- TaW (Cmmm), +3% uniaxial deformation along [100], cell otherwise fixed: DFT (PBEsol) (remark: without LO-TO splitting) highest zone-center phonon frequency 184 cm-1
- GeBi2S2Te2, sheet, +1.6% uniaxial strain in its plane, at right angles to a shortest lattice vector: DFT (PBEsol) (remark: without LO-TO splitting) highest zone-center phonon frequency 236 cm-1
- HfIr₂NiSi₄ (Pm): PET-OMat-S (machine-learned potential) (remark: without LO-TO splitting) highest zone-center phonon frequency 420 cm-1
- zinc-blende SiGe (F-43m), at 2 GPa: DFT (r2SCAN) (remark: without LO-TO splitting) highest zone-center phonon frequency 424 cm-1; vs measured: Si0.5Ge0.5 (diamond-type random alloy, Fd-3m): highest zone-centre phonon = 490 cm⁻¹ (film, 300 K, Raman scattering)
- Ag₅FI₄ (I4/mmm): GFN1-xTB (tight binding) (remark: without LO-TO splitting) highest zone-center phonon frequency 169 cm-1
- ZrWC₂ (R-3m): MACE-MPA-0 (machine-learned potential) (remark: without LO-TO splitting) highest zone-center phonon frequency 630 cm-1
- zinc-blende aluminium nitride, under biaxial strain of +0.8% in the (001) plane: DFT (PBEsol) (remark: without LO-TO splitting) highest zone-center phonon frequency 648 cm-1; vs measured: AlN (F-43m): highest zone-centre phonon = 646 cm⁻¹ (film, infrared spectroscopic ellipsometry)
- TiMoGe (R3m): SevenNet-0 (machine-learned potential) (remark: without LO-TO splitting) highest zone-center phonon frequency 296 cm-1
- boron monophosphide, ultrathin sheet: DFT (PBE) (remark: without LO-TO splitting) highest zone-center phonon frequency 957 cm-1
- L12 MgAg₃ (Pm-3m), under biaxial strain of +1% in the (001) plane: optB88-vdW (remark: without LO-TO splitting) highest zone-center phonon frequency 214 cm-1
- ordered Mg₀.₂Cd₀.₂Zn₀.₆Se (R3m): MACE-MPA-0+D3(BJ) (machine-learned potential) (remark: without LO-TO splitting) highest zone-center phonon frequency 317 cm-1
- B2 nickel monoaluminide (Pm-3m), under biaxial strain of +1.6% in the (111) plane: EAM (force field) (remark: without LO-TO splitting) highest zone-center phonon frequency 329 cm-1
- HfSSe (C2/m), at 3 GPa: PET-MAD-S 1.6+D3(BJ) (machine-learned potential) (remark: without LO-TO splitting) highest zone-center phonon frequency 315 cm-1
- ordered Zr₀.₅Ti₀.₅ (Pm-3m): DFT (PBE) (remark: without LO-TO splitting) highest zone-center phonon frequency 194 cm-1
- WTiO4 (Imm2): DFT (PBEsol) (remark: without LO-TO splitting) highest zone-center phonon frequency 830 cm-1
- YIn₂AlN₄ (I4/mmm): MACE-MPA-0+D3(BJ) (machine-learned potential) (remark: without LO-TO splitting) highest zone-center phonon frequency 527 cm-1